## monoclinic WP2, -0.5% biaxial strain in the (010) plane
DFT (PBEsol) results
cell length a: 8.425 Å
unit cell dimension b: 3.161 Å
lattice constant c: 7.415 Å
mass per unit volume: 9.473 g cm⁻³
⟨d_NN⟩: 2.373 Å
d_min(W–first shell): 2.447 Å
experimental value: WP2 (alpha, monoclinic OsGe2-type, C2/m): a = 8.49, b = 3.162, c = 7.456 Å (single crystal, single-crystal X-ray diffraction, on the paper's own axes); unstrained WP2 (α, C2/m): density 9.3 g/cm³

## Ti2AgIn [P4mm], +2% uniaxial strain along [100], other dimensions held
DFT-LDA results
mean density of states in a window of roughly ±0.2 eV centred on E_F: 1.007 states/eV per atom
mean Fermi velocity ⟨v_F⟩: 2.591 10⁵ m/s
E(ε) − E(0): 2.239 meV/atom
σ_uniaxial (tensile > 0): 2.076 GPa

## BaCa2Ti3O9 [Cmmm]
DFT (PBEsol) results
maximum first-shell Ti–neighbour separation r_max: 1.963 Å

## 33R-SiC [R3m], -3% uniaxial strain along [1-100]
DFT-LDA results
lattice constant c: 82.95 Å
mass per unit volume: 3.327 g cm⁻³
⟨d_NN⟩: 1.850 Å
d_min(Si–first shell): 1.850 Å
maximum first-shell Si–neighbour separation r_max: 1.883 Å
mean lateral strain ε_lat: 0.494 %
experimental value: unstrained SiC (33R, R3m): a = 3.08, c = 83.1 Å; unstrained SiC (6H, P63mc): density 3210 kg/m³ (300 K)

## WS2, freestanding sheet
DFT (PBEsol) results
remark: without LO-TO splitting
ω_max(Γ): 438 1/cm

## WMoSe2Te2 [P3m1]
HSE06 hybrid DFT results
computed E_g (direct): 1.715 eV

## Ag3Cu3Sn2 [Pm]
DFT (PBE) results
remark: without LO-TO splitting
ω_max(Γ): 182 1/cm

## CdZnSSe [P3m1]
HSE06 hybrid DFT results
computed E_g (direct): 1.835 eV
experimental value: Cd0.5Zn0.5S0.5Se0.5 (wurtzite, P63mc): band gap 2.43 eV (film, 300 K, optical transmission)

## InGaAlN3 [Cmc21], at 5 GPa
MACE-MPA-0 (machine-learned potential) results
volume: 12.2 Å³/atom

## PdNiSi [P63/mmc]
DFT (PBE) results
density of states at the Fermi level: 0.522 states/eV per atom

## KCdCl3 [Pm-3m]
DFT (PBE) results
cell length a: 5.260 Å
mass per unit volume: 2.943 g cm⁻³
⟨d_NN⟩: 2.848 Å
experimental value: KCdCl3 (E24, Pnma): density 3.33 g/cm³

## SmLa2Ni2Sb7 [Cmmm]
DFT (PBE) results
cell length a: 4.951 Å
unit cell dimension b: 27.30 Å
lattice constant c: 4.538 Å